Calculations on ordered ZnTe0.75Se0.25(110) (No. 215) with DFT-r2SCAN yield a surface energy γ of 0.32 J m⁻². With r2SCAN's bands fitted to HSE06's (without spin-orbit coupling), we obtain for ordered Mg2Ge0.5Si0.5 (No. 166) (temperature: 300, bands: hse06, carriers: holes, doping: 19) an E_g (HSE06) of the input bands of 0.52 eV. Calculations on tungsten(IV) chloride(001) (No. 12) with r2SCAN+rVV10 yield an ionization potential (IP) of 5.90 eV. Calculations on Sn4Pd2Ni (No. 12) with DFT-r2SCAN yield a V/N of 19.7 A^3/atom. With Boltzmann equation in r2SCAN, with Mg's mass set to 9, we obtain for BeMgTe2 (No. 122) (temperature: 300, mass of: Mg, mass: 9.0) a wave-like tunneling fraction of the lattice thermal conductivity at 300 K from the Boltzmann transport equation in r2SCAN with the mass of one element altered of 0.83 %, a Γ_4ph/Γ_total of heat-carrying phonons at 300 K (r2SCAN, BTE, mass of one element changed) of 7.9 %, a phonon mean free path at 50% cumulative lattice thermal conductivity at 300 K (BTE, r2SCAN, one element's mass changed) of 148.1 nm, a BTE-calculated LTC along the a axis at 300 K using r2SCAN with one element assigned a different mass of 16.77 W/(m K), a b-direction κ_ph at 300 K from the Peierls–Boltzmann equation at the r²SCAN level, with one element assigned a different atomic mass of 16.77 W/(m K) and a c-axis lattice thermal conductivity at 300 K from the Boltzmann transport equation in r2SCAN with the atomic mass of one element altered of 15.74 W/(m K). With r2SCAN+rVV10, we obtain for bcc elemental bismuth a modulus of rigidity (G) of 17 GPa and a Young's modulus of elasticity of 47 GPa. In experiments on Bi (R-3m), the shear modulus is 12 GPa and the Young's modulus is 31.38 GPa. With DFT-r2SCAN, we obtain for AlCo6Sc12(321) (No. 204) a surface energy γ of 1.51 J m⁻². With Boltzmann equation in r2SCAN, we obtain for Zr2Ca3O7 (No. 36) an off-diagonal share of the lattice thermal conductivity at 300 K from r2SCAN Boltzmann transport of 21.18 %, a lattice thermal conductivity anisotropy ratio κ_max/κ_min at 300 K (BTE, r2SCAN) of 1.18, a r2SCAN BTE phonon thermal conductivity κ_ph in the direction of poorest heat conduction at 300 K of 3.25 W/(m K), an average phonon broadening relative to mode frequency at 300 K from the BTE with the r2SCAN functional of 2.51 % and a r2SCAN direction-averaged lattice thermal conductivity κ_L at 300 K of 3.57 W/(m K). Calculations on ordered Cd0.5Zn1.5AuGaS4 (No. 1) with DFT-r2SCAN yield a V/N of 21.2 A^3/atom. With DFT-r2SCAN, we obtain for Fe2CoGa (F-43m) a magnetic moment per atom of 1.60 μB/atom. Experimentally, Fe2CoGa (L2_1, Fm-3m) has a saturation moment per atom of 1.27 μB. Calculations on Pu6In2C (Fm-3m) with DFT-r2SCAN yield a modulus of rigidity (G) of 38 GPa and a Young's modulus of elasticity of 95 GPa. Calculations on MnCu4Te4 (No. 12) with DFT-r2SCAN yield a V/N of 22.4 A^3/atom. Calculations on FeCa2O3Cl (No. 129) with DFT-r2SCAN yield a V/N of 14.3 A^3/atom. When it is measured, the volume is 14.44 Å³/atom (diffraction). With r2SCAN+rVV10, we obtain for GaY3S6 (No. 36) a D_calc of 3.88 g/cm^3, a decomposition energy (negative if stable) of -10 meV per atom and a cohesive energy of the solid of 5.48 eV atom⁻¹. Calculations on CdI2-type SiS2 (P-3m1) with DFT-r2SCAN yield a λ (r2SCAN, 0.1 holes/atom) of 1.00, a logarithmic average phonon frequency ω_log at 0.1 holes per atom in r2SCAN of 18.4 meV, an anisotropic T_c at a doping of 0.1 holes per atom (r2SCAN) of 17.6 K and a r2SCAN-calculated critical temperature for superconductivity at a hole doping level of 0.1 per atom of 16.0 K. Calculations on MnCu2SiS4 (No. 31) with DFT-r2SCAN yield a V/N of 18.4 A^3/atom.